First-principles data

Q: What does HSE06 give for c-Hf<sub>3</sub>N<sub>4</sub> (ε_[111] = +1.2%, uniaxial)?
A: The cell length a is 6.708 Å, the volumetric mass density is 13.02 g/cc, the mean NN distance is 2.193 Å, the minimum first-shell distance around Hf is 2.193 Å, the longest Hf–X distance (X = first-shell neighbor) is 2.489 Å and the average strain perpendicular to the loading direction is -0.302 %.
When unstrained Hf3N4 (I-43d) is measured, a = 6.702 Å (powder). When unstrained Hf3N4 (cubic (c-Hf3N4), I-43d) is measured, the density is 13.06 g/cm³.

Task: estimate the BLYP result for In<sub>3</sub>BAl<sub>2</sub>Sb<sub>6</sub> (Pmm2, no. 25).
Answer: calculated band gap 0.00 eV

Task: estimate the r²SCAN result for NaLi2CrO4 (I-42m) (at 5 GPa).
Answer: net spin moment 0.12 μ_B/atom

Task: estimate the r²SCAN result for BaCaCu<sub>8</sub>As<sub>4</sub> (C2/m, no. 12).
Answer: volumetric mass density 6.692 g/cc, mean NN distance 2.529 Å, cell length a 8.077 Å, b lattice parameter 8.189 Å, c-axis length 7.666 Å and angle β between the conventional lattice vectors a and c 105.3 °

Task: estimate the LDA result for Mg<sub>4</sub>ZnSeTe<sub>4</sub> (Cm, no. 8) (remark: doubtful).
Answer: directional harmonic mean hole mass ⟨1/m<sub>h</sub>*⟩⁻¹ 0.383 m_e

Task: estimate the LDA result for rock-salt AlN.
Answer: effective mass of electrons 0.40 m_e

Q: What does PET-OMAD-S (machine-learned potential) give for Ag3In (I4/mmm)?
A: The cell volume per atom is 17.8 Å³ per atom.
When Ag3In (Pm-3m) is measured, the volume is 17.79 Å³/atom (diffraction).

Task: estimate the PBEsol result for SnGe<sub>3</sub>S<sub>2</sub>TeSe (Cm, no. 8) (external pressure of 0.5 GPa) (remark: doubtful: the gap is so narrow that the bands may be crossed or inverted).
Answer: calculated band gap 0.05 eV

Q: What does PBEsol give for Ba<sub>2</sub>In<sub>2</sub>O<sub>5</sub> (Ima2, no. 46)?
A: The calculated lowest direct band-gap energy E<sub>dir</sub> is 0.975 eV.
Experiment gives Ba2In2O5 (Ima2) an optical gap of 2.94 eV (at an unstated temperature, by diffuse reflectance spectroscopy, on a polycrystal).

Q: What does r²SCAN give for BeMg2SeTe2 (Imm2) (-1.2% biaxial strain in the (010) plane)?
A: The 50th-percentile optical transition energy is 5.834 eV, the E<sub>strained</sub> − E<sub>unstrained</sub> is 2.047 meV per atom and the mean in-plane normal stress in the tension-positive convention is -0.991 GPa.

Q: What does RPA@r2SCAN give for CuInSi<sub>2</sub>O<sub>6</sub> (R3, no. 146)?
A: The ΔH<sub>f</sub> is -2.22 eV atom⁻¹.

Q: What does PET-MAD-S 1.6 (machine-learned potential) give for Nb4GaC3 (P63/mmc)?
A: The ΔH<sub>f</sub> is -0.68 eV atom⁻¹.